Calculated properties

r²SCAN-L predicts that Sc2TaCo (Imm2) (+2% biaxial strain in the (010) plane) has a density of states within about 0.2 eV of the Fermi energy of 0.836 states/eV per atom and an average Fermi velocity of 2.718 10⁵ m/s.
r²SCAN gives AgAl3 (No. 194) a reflectivity at 589 nm of 87.30 %, an index of refraction n for 589 nm light of 1.243, a k at 589 nm of 5.840, an index of refraction n for 193 nm light of 0.460 and a k at 193 nm of 1.665.
r²SCAN predicts that Na2AlScTe4 (No. 10) has a V/N of 28.2 Å^3/atom.
HSE06 gives HfTiO4 (No. 113) (+0.8% biaxial strain in the (001) plane) a computed smallest valence-to-conduction band gap at the same k-point of 4.073 eV.
HSE06 predicts that Hg2MgTe3 (No. 139) (remark: without LO-TO splitting) has a highest phonon wavenumber at q = 0 (without LO–TO splitting) of 152 cm-1.
r²SCAN predicts that SrPtTeO6 (P312) has a computed bandgap energy of 2.63 eV.
PBEsol predicts that H4MnO2Cl2 (No. 12) (+3% uniaxial strain along [001]) (remark: not the ground state) has a V/N of 12.7 Å^3/atom. Measurements on unstrained H4MnO2Cl2 (C2/m) find a volume of 13.22 Å³/atom (diffraction).
r²SCAN predicts that Ba3ZrTi2O9 (No. 38) has a m_e* of 0.70 m₀.
PET-OMat-S (machine-learned potential) predicts that CuRuTi2 (No. 123) has a wavenumber of the lowest-lying optical phonon at the Brillouin zone centre (negative if imaginary) of 56.63 cm-1.
LDA predicts that Ni3Si (No. 225) has a formation enthalpy of -0.45 eV/atom. In experiments on Ni3Si (β', cubic, Pm-3m), the formation enthalpy is -35.5 kcal/mol.
LDA gives TiRh7 (No. 225) (remark: doubtful: the k-mesh, or the interpolation on it, may be too coarse) a density of states within about 0.2 eV of the Fermi energy of 0.879 states/eV per atom.
MS0 predicts that Cr (P63/mmc) has a density of states within about 0.2 eV of the Fermi energy of 1.055 states/eV per atom and an average Fermi velocity of 3.618 10⁵ m/s.